DFT results

- rhombohedral MoV<sub>3</sub>Ta<sub>2</sub> in R-3m: DFT-HSE06 (remark: doubtful: the average over energy may be far from the value at the Fermi level itself, and can even change the other way) density of states within about 0.4 eV of the Fermi level 0.440 states/eV per atom
- monoclinic Nb<sub>3</sub>B<sub>4</sub> in C2/m, Hf<sub>Nb</sub> (7-fold site), substitution level 1/15: r2SCAN+SOC (remark: doubtful: it includes the strain energy of another functional's geometry) substitution energy -0.2 eV
- cubic CoFe<sub>2</sub>Ge in F-43m: DFT-r2SCAN density of states within about 0.2 eV of the Fermi level 0.662 states/eV per atom, mean Fermi velocity 3.664 10⁵ m/s, spin polarisation near the Fermi level -38.43 %, largest spin moment on one atom 2.851 μB
- rhombohedral Mn<sub>3</sub>Nb<sub>2</sub>Ge in R-3m, V<sub>Mn</sub><sup>0</sup>, 24 atoms/cell: DFT-r2SCAN density of states within about 0.4 eV of the Fermi level 0.885 states/eV per atom, spin polarisation near the Fermi level 2.39 %, largest spin moment on one atom 2.735 μB
- cubic PdRb<sub>2</sub>H<sub>6</sub> in Fm-3m, Ba<sub>Rb</sub>, substitution level 1/8: DFT-HSE06 theoretical widest gap near the Fermi level 4.093 eV, theoretical gap between filled and empty levels 0.000 eV
- monoclinic KGeCl<sub>3</sub> (potassium germanium trichloride) in P2<sub>1</sub>/m, Sb<sub>Ge</sub>, substitution level 1/6: DFT (LDA) (remark: doubtful: it includes the strain energy of another functional's geometry) substitution energy 1.5 eV
- tetragonal Ni<sub>5</sub>Rh<sub>4</sub> in I4/mmm: DFT-PBEsol lowest optical phonon at the zone centre (negative if imaginary) 152.5 cm⁻¹
- rhombohedral MoTa<sub>2</sub>HfC<sub>3</sub> (11-20) in R3m, film thickness 6.2 Å: DFT-PBEsol density of states within about 0.2 eV of the Fermi level 0.649 states/eV per atom
- In2Ga2Te5S in Cm: r2SCAN+D3(BJ) energy of formation -0.4 eV/atom
- δ-Ni<sub>2</sub>Al<sub>3</sub> in P-3m1, Pt<sub>Ni</sub>, substitution level 1/12: DFT-HSE06 (remark: doubtful: it includes the strain energy of another functional's geometry) substitution energy -1.1 eV
- cubic SnCuPdSc in F-43m, Al<sub>Sn</sub>, substitution level 1/8: DFT-HSE06 (remark: doubtful: it includes the strain energy of another functional's geometry) substitution energy 0.0 eV
- rhombohedral AgPt (10-11) in R-3m, film thickness 7.2 Å: PET-OMAD-S (machine-learned potential) surface energy 1.4 J/m2
- orthorhombic CdLaCsTe<sub>3</sub> in Cmcm, V<sub>Cd</sub><sup>0</sup>, relative to the pure elements, supercell of 36 atoms: optB88-vdW (remark: doubtful: it includes the strain energy of another functional's geometry) defect formation energy 2.4 eV
- monoclinic Nb<sub>4</sub>TaSe<sub>2</sub>S<sub>2</sub> in C2/m: GFN1-xTB (tight binding) density of states within about 0.4 eV of the Fermi level 1.348 states/eV per atom
- TlYGeBr<sub>6</sub>, thin (11-20)-oriented layer, roughly 14 angstroms thick, using the ordered phase's crystallographic axes: DFT-HSE06 electron affinity 2.8 eV
- Cd3ZnS4 in P-4m2, Ga substituting for Cd (site 2 of 2), 1 in 12: r2SCAN+D3(BJ)+SOC theoretical widest gap near the Fermi level 1.607 eV, theoretical gap between filled and empty levels 0.000 eV
- Mg4Hf3ZrCu3AgIn4 in R3m: DFT-PBEsol energy of mixing from Mg4Hf4Cu3AgIn4 and Mg4Zr4Cu3AgIn4 in the P-43m structure -1.21 meV/atom
- monoclinic Ga<sub>6</sub>InP<sub>4</sub>As<sub>3</sub> in Cm, V<sub>P</sub><sup>0</sup> (site 2 of 4), 42 atoms/cell: DFT-r2SCAN (remark: doubtful: the moment doesn't fit the electron count, so bands are partly filled on this k-mesh) net spin moment of the cell 0.875 μB, largest spin moment on one atom 0.099 μB
- trigonal Hf<sub>4</sub>CN<sub>3</sub> in P-3m1: DFT-r2SCAN lattice constant a 3.167 Å, lattice constant c 10.92 Å, density 13.45 g/cm³, mean distance to the nearest neighbour 2.261 Å, shortest distance between two atoms 2.257 Å
- NpPt in Cmcm, (010) surface, 15.4 Å film: DFT (LDA) work function 3.3 eV
- monoclinic SnPbSSe in Pm, V<sub>S</sub><sup>0</sup> (next to 1 Pb and 2 Sn), relative to the pure elements, supercell of 32 atoms: SOGGA11 (remark: doubtful: it includes the strain energy of another functional's geometry) defect formation energy 1.8 eV
- zircon-type lutetium orthovanadate in I4<sub>1</sub>/amd, P<sub>O</sub>, substitution level 1/24: DFT-HSE06 theoretical widest gap near the Fermi level 1.474 eV, theoretical gap between filled and empty levels 1.474 eV, net spin moment of the cell 1 μB, largest spin moment on one atom 0.369 μB; vs observed: undoped LuVO4 (I41/amd): band gap = 3.79 eV (normal-incidence reflectance maximum)
- MgAgAs-type NiErSb (110), film thickness 8.8 Å: DFT-PBEsol surface energy 1.3 J/m2
- monoclinic CrNb<sub>5</sub>CN<sub>5</sub> in Pm: DFT-HSE06 (remark: not the ground state) density of states within about 0.4 eV of the Fermi level 0.297 states/eV per atom, spin polarisation near the Fermi level 5.45 %, largest spin moment on one atom 2.845 μB